First-principles data

## BaSrTaMoO₆ (space group P6₃/mmc)
DFT-r2SCAN results
average volume per atom: 14 Å3/atom

## Zr2PtC (space group P63/mmc)
DFT-r2SCAN results
average volume per atom: 16 Å3/atom

## RbAuCl₃ (space group I4/mmm)
r2SCAN+rVV10 results
average volume per atom: 28 Å3/atom

## BaNi₂Si₄ (space group I4/mmm)
DFT-r2SCAN results
average volume per atom: 19 Å3/atom

## barium nickel fluoride (space group R3m)
DFT-r2SCAN results
average volume per atom: 14 Å3/atom
lab value: BaNiF4 (Cmc21): volume = 14.59 Å³/atom (296 K, diffraction)

## CuNiF₆ (space group P-1)
r2SCAN+U results
average volume per atom: 11 Å3/atom

## Rb2TaNbSe6 (space group Cm)
r2SCAN+rVV10 results
average volume per atom: 28 Å3/atom

## Mg5Ni2O8 (space group Immm)
r2SCAN+U results
average volume per atom: 10 Å3/atom

## KV₄O₁₀ (space group C2/m)
r2SCAN+U results
average volume per atom: 13 Å3/atom
lab value: KV4O10 (Cmcm): volume = 13.26 Å³/atom (diffraction)

## CaMo₂O₄ (space group I4₁/amd)
r2SCAN+U results
average volume per atom: 13 Å3/atom

## SbAsO₃ (space group P2₁/c)
DFT-PBE results
average volume per atom: 18 Å3/atom
lab value: volume = 16.22 Å³/atom (diffraction)

## Na₂HgO₂ (space group I4/mmm)
DFT-r2SCAN results
average volume per atom: 15 Å3/atom
lab value: volume = 15.49 Å³/atom (diffraction)